Within r2SCAN, Pb3Si2GeC6 [P31m, trigonal] is found to have a calculated band gap of 0.78 eV.
Within PBE0@PBE, a 2D sheet of ordered InSe0.5S0.5 [R3m, rhombohedral] (1L nanosheet) is found to have a calculated band gap of 3.21 eV.
Within HSE06@PBE, a NaSbTe2(11-20) slab [P3m1, trigonal] (film 13.0 angstroms in thickness) (remark: doubtful: the cells may differ in a second way, such as a distortion that only some of them made, so their differences needn't come from the stated change) is found to have a calculated band gap of 1.10 eV. When bulk NaSbTe2 (alloy, Fm-3m) is measured, the band gap is 0.47 eV.
ZnCdTeSe [R3m, rhombohedral] was studied in HSE03, where its calculated band gap equals 1.51 eV.
The (0001) surface of corundum-type In2O3 [R-3c] (4.8 Å film) was studied in PBEsol, where its calculated band gap equals 1.24 eV. In the lab, bulk In2O3 (corundum (α), R-3c) shows an optical gap of 3.7 eV.
A 2D sheet of β-ZrI2 (1L nanosheet) was studied in HSE06@PBE, where its calculated band gap equals 0.86 eV. As measured, bulk ZrI2 (β (WTe2 type), Pmn21) has a band gap of 0.1 eV (approximate, electrical).
Ge2N2O [Cmc21, orthorhombic] was studied in PBEsol, where its calculated band gap equals 2.78 eV.
Within LDA, a 2D sheet of Hf2SSe2Te [Cm, monoclinic] (1L nanosheet) is found to have a calculated band gap of 0.00 eV.
Within HSE06@PBE, the (010) surface of SnGeO4 [Cmmm] (9.8 Å film) is found to have a calculated band gap of 2.44 eV.
Within PBEsol+U, TiSiO4 [Cmmm, orthorhombic] is found to have a calculated band gap of 1.53 eV.
an antifluorite Mg2Ge(111) slab (film 11.1 angstroms in thickness) was studied in HSE06@PBE, where its calculated band gap equals 0.96 eV. In experiments on bulk Mg2Ge (cubic, Fm-3m), the band gap is 0.55 eV.
A 2D sheet of BiSb3Se4Te2 [Pm, monoclinic] (1L nanosheet) was studied in HSE06@PBE, where its calculated band gap equals 1.36 eV.
Within PBE, a 2D sheet of Pb4S3O is found to have a calculated band gap of 0.91 eV.
Within RPBE, a δ-ZnCl2(100) slab (film 12.8 angstroms in thickness) is found to have a calculated band gap of 3.31 eV.
Within PBEsol+D3(BJ), SbGaSe2Te [Cm, monoclinic] is found to have a calculated band gap of 0.00 eV.
Within HSE06, the (010) surface of yttrium scandium nitride YSc2N3 [Immm, orthorhombic] (film 4.7 angstroms in thickness) is found to have a calculated band gap of 1.60 eV.
Within HSE06, the (010) surface of zinc cadmium mercury telluride Zn2CdHg3Te6 [Cm, monoclinic] (film 13.4 angstroms in thickness) is found to have a calculated band gap of 1.62 eV.
Within HSE06@PBE, the (010) surface of magnesium cadmium mercury telluride Mg2CdHgTe4 [Cm, monoclinic] (film 7.0 angstroms in thickness) is found to have a calculated band gap of 2.31 eV.
AgBiMo2O8 [I-4] was studied in r2SCAN, where its calculated band gap equals 2.28 eV.
A 2D sheet of BiSbTe3 [R3m, rhombohedral] (3-layer stack) was studied in HSE06@PBE, where its calculated band gap equals 0.56 eV.
hexagonal WO3 [P6/mmm, hexagonal] was studied in HSEsol, where its calculated band gap equals 1.61 eV. When WO3 (P6/mmm) is measured, the band gap is 2.81 eV (nanostructure, UV-vis diffuse reflectance).
The (100) surface of SrAuSi3 [I4mm] (8.9 Å film) was studied in PBE, where its calculated band gap equals 0.00 eV. Measurements on bulk SrAuSi3 (I4mm) find a band gap of 0 eV (a metal, no gap).
A (110) film of InP (about 8 Å thick) was studied in PBE, where its calculated band gap equals 0.00 eV.
Within HSE06@PBE, the (0001) surface of alpha-Al2O3 [R-3c] (8.8 Å film) is found to have a calculated band gap of 6.38 eV. Experimentally, bulk Al2O3 (hR10, R-3c) has a band gap of 8.7 eV (ceramic, >99% purity).
HfSnO4 [P-4m2] was studied in GW (G0W0 from PBEsol), where its calculated band gap equals 3.08 eV.
Within HSE06, the lead aluminum hafnium oxide PbAl2HfO6 [P-3m1, trigonal] is found to have a calculated band gap of 2.32 eV.
Within PBEsol, the (100) surface of SiO2 [I41/amd] (5.3 Å film) is found to have a calculated band gap of 3.95 eV. Experimentally, bulk SiO2 (phase not stated) has a band gap of 9.0 eV (300 K).
an In5NP3As(010) slab [Imm2, orthorhombic] (film 4.1 angstroms in thickness) was studied in PBEsol, where its calculated band gap equals 0.46 eV.
Within HSE06, In6Se5S [Cm, monoclinic] is found to have a calculated band gap of 1.25 eV.
The (010) surface of sodium lithium rhodium oxide Na2LiRh3O6 [C2/m, monoclinic] (film 14.1 angstroms in thickness) was studied in r2SCAN0 (remark: doubtful: the step to a band edge, which was taken from another method's bands, may not hold here), where its calculated band gap equals 2.18 eV.
a B2 CoTi(110) slab [Pm-3m, cubic] (film 8.4 angstroms in thickness) was studied in vdW-DF, where its calculated band gap equals 0.00 eV. In experiments on bulk CoTi (Pm-3m), the band gap is 0 eV (a metal, no gap).
a cotunnite-type BaH2(001) slab (film 15.5 angstroms in thickness) was studied in HSEsol, where its calculated band gap equals 3.44 eV.